Calculated properties

At the HSE06@PBE level, a film, in (10-10) orientation, of barium dichloride (≈14 Å thick, Cl → Br substitution at the outermost Cl sites) shows a calculated VBM–CBM gap of 5.71 eV.
At the MACE-MPA-0 (machine-learned potential) level, Ba3CdO4 (Pm-3m) shows a ΔH_f of -2.14 eV/atom.
According to HSE06@PBE, a (100) slab of silicon dioxide (P21) (13.1 Å thin film) has an electron affinity χ of 4.22 eV. As measured, SiO2 (amorphous) has an electron affinity of 0.9 eV (298 K).
At the r2SCAN+rVV10 level, an atomically thin sheet of 2H-molybdenum(IV) telluride (2 ML) shows a calculated lowest direct bandgap of 1.127 eV. When bulk MoTe2 (P63/mmc) is measured, the smallest direct gap is 1.06 eV (spectroscopic ellipsometry).
At the DFT (LDA) level, a sheet of ZrNBr (Pmmn) (3 layers) shows a hole effective mass (harmonic mean over directions) of 0.484 mₑ.
At the revPBE level, an atomically thin sheet of Ga2SeTe shows an ionisation energy of 5.21 eV.
According to PBE+D3(BJ), a neutral Sn vacancy in TaSnSe4 (P-3m1) (24-atom cell, from the pure elements) has a ΔE_f of 3.59 eV.
According to DFT (PBE), a (11-20) slab of AsCr2Sb (P-6m2) (5.7 Å thin film) has a work function φ of 4.53 eV.
According to DFT (PBEsol), a neutral O vacancy (next to 1 Nb and 2 Ta) in TaNbO3 (Cm) (30-atom cell) (remark: doubtful: the average over energy may be far from the value at the Fermi level itself, and can even change the other way) has a N(E) within ~0.4 eV of E_F of 0.276 states/eV per atom.
According to r2SCAN+rVV10, a film, in (110) orientation, of MnPtSb (≈11 Å thick, Mn → Re substitution at the outermost Mn sites) has a calculated VBM–CBM gap of 0.00 eV.
According to DFT (PBE), a (010) slab of Ge2SbScTe5 (Cm) (8.9 Å thin film) has a calculated lowest direct bandgap of 0.424 eV.
At the DFT (PBE) level, Co2NiSi2V (Pmn21) shows a N(E) within ~0.4 eV of E_F of 0.990 states/eV per atom.
According to DFT (PBE), the (100) surface of LaRu2Si2 (I4/mmm) (6.3 Å film) (remark: doubtful: it includes the strain energy of another functional's geometry) has a surface formation energy of 1.96 J/m².
At the PET-OMat-S (machine-learned potential) level, In6As4SbP (Cm) shows a G_VRH of 24.91 GPa, a VRH Young's modulus of 63.43 GPa, a highest Gamma-point phonon wavenumber of the calculated cell of 279.8 1/cm and an enthalpy of mixing ΔH_mix from the Imm2 end members In3As2Sb and In3As2P of 6.282 meV/atom.
According to LAK, CaNi4PbSi2 (P-6m2) has a N(E) within ~0.4 eV of E_F of 0.569 states/eV per atom.
At the DFT (PBEsol) level, a P dopant on a S site (3-fold site) in B2MgS6Sr2 (C2/m) (1 out of 18) shows a net spin magnetisation per cell of 1 Bohr magnetons and a largest atomic spin magnetic moment of 0.166 Bohr magnetons.